r2SCAN+U+rVV10 gives RbFe(SeO3)2 in R-3 a magnetic moment per atom of 0.00 μB/atom.
r²SCAN predicts that NiZr2N2Se2 in R-3m has a density of 6.47 g cm⁻³, a ΔE vs. competing phases of 15 meV atom⁻¹ and a cohesion energy of 5.82 eV/atom.
r²SCAN predicts that K4Li3Tl2Ga3F18 in Immm has a calculated band gap of 5.39 eV.
r2SCAN, against HSE06's band edges gives interstitial H in Mg10Zn5RuF32 in Pmmm an acceptor transition level relative to the valence band maximum of 0.40 eV, a depth of the deepest CTL from the closest band edge of 0.40 eV and a ΔE_form(H_i, q = +1) at the VBM of 1.75 eV.
r2SCAN+D3 gives Ta2SbSe2 in P2_1/m a modulus of rigidity of 57 GPa and a Young's modulus E of 140 GPa.
r2SCAN+rVV10 gives Na2Pb2TeSe2 in R-3m a hydrogenic donor binding energy of 1.8 meV, an aB* of a hydrogen-like donor of 78.0 Å and a static permittivity εs in the screened Coulomb potential of a point charge of 55.0.
r²SCAN gives Ca7Ti8TcO24 in Pm (remark: the magnetic order is undecided) a highest magnetic moment on any atom of 3.27 Bohr magnetons, a magnetization of 0.13 T and an E(lowest non-FM order) − E(FM) of -1 meV per magnetic atom.
r²SCAN predicts that IrPdSi in F-43m has a volume of 14.8 Å³/atom.
HSEsol predicts that CdZnSi2As4 in I-42m has a magnetic moment per atom of 0.00 μB/atom.
r2SCAN+U predicts that the (0001) facet of Mg2Ni2Ta2O9 in P-3c1 has a surface energy σ of 1.18 J m-2.
HSE gives Sr2SF2 in P-3m1 a calculated band gap of 4.66 eV.
In experiments on Tl3AsSe3 (R3m), the volume is 28.50 Å³/atom (diffraction). r2SCAN+rVV10 gives Tl3AsSe3 in R3m a volume of 28.8 Å³/atom.
When NiBi (P63/mmc) is measured, the formation enthalpy is -1.85 kcal/mol (298 K). r²SCAN predicts that NiAs-type NiBi in P63/mmc has a ΔEf of 0.02 eV/atom.
r²SCAN predicts that the (11-20) facet of Ni3CuGa6 in P3m1 (spin polarisation off) has a vacuum work function of 4.77 eV.
r2SCAN+rVV10 gives the (31-1) facet of NiPdF8 in C2 (spin polarisation off) (remark: may be polar) a surface energy σ of 0.90 J m-2.
Experimentally, RbBiS2 (R-3m) has a band gap of 1.36 eV (300 K, thermal gap). HSE gives RbBiS2 in R-3m a calculated minimum direct band gap of 2.45 eV and a calculated Eg^SOC of 1.49 eV.